Calculated properties

1. MoPt3 (Pm-3m), biaxially strained by -0.75% in the (001) plane: MEAM (force field) E(ε) − E(0) 1.106 meV atom⁻¹, mean in-plane stress σ∥ (positive = tensile) -1.620 GPa
2. Mg2Zn4Se5Te (Cm), biaxially strained by +1% in the (100) plane: hybrid DFT (HSE06) maximum first-shell Mg–neighbour separation r_max 2.740 Å, ε⊥ (normal to the (100) plane) -0.671 %
3. Ti3Ir2NiPb2Si (Amm2): DFT (r2SCAN) E_form -0.43 eV per atom
4. rhombohedral LaCrO3: r2SCAN+rVV10 maximum spin magnetic moment on a single atom 2.741 Bohr magnetons [lab value: LaCrO3 (Pnma): ordered moment 2.49 μB (powder, for Cr, neutron diffraction)]
5. PtS2 (P63mc): MVS hole effective mass mh* harmonically averaged over directions 1.796 m0
6. columbite-type SnO2, under uniaxial strain of +2.4% in the [001] direction: DFT (LDA) computed lowest direct band-gap energy E_dir 1.208 eV [lab value: SnO2 (Pbcn): band gap 3.74 eV (film, optical transmission)]
7. Cs2KYBr6 (Fm-3m), biaxially strained by +3.6% in the (001) plane: evGW0@PBEsol computed Eg 6.71 eV
8. cotunnite HfO2, biaxially strained by -1.5% in the (001) plane: hybrid DFT (HSE06) computed Eg 4.89 eV [lab value: unstrained HfO2 (monoclinic, P21/c): band gap 5.8 eV]
9. Fe2AlB2 (Cmmm), +3.6% strain along the [100] axis, no transverse cell relaxation: DFT (r2SCAN) computed Eg 0.00 eV [lab value: unstrained Fe2AlB2 (Cmmm): band gap 0 eV (metallic, no gap)]
10. WAu3 (Pmmn): DFT (LDA) DOS near EF (about ±0.4 eV) 1.004 states/eV per atom
11. Sr3Ta2O3S4 (P63): optB86b-vdW (remark: doubtful: it includes the strain energy of another functional's geometry) E_form -2.33 eV per atom
12. Li2CaZrAs4 (P4mm): MACE-MPA-0 (machine-learned potential) V/N 19.2 Å3/atom